Simulation summary

At the HISS level, blue gold (AuIn2) (-0.8% uniaxial strain along [111]) shows a calculated VBM–CBM gap of 0.00 eV. In experiments on unstrained AuIn2 (Fm-3m), the band gap is 0 eV (a metal, no gap).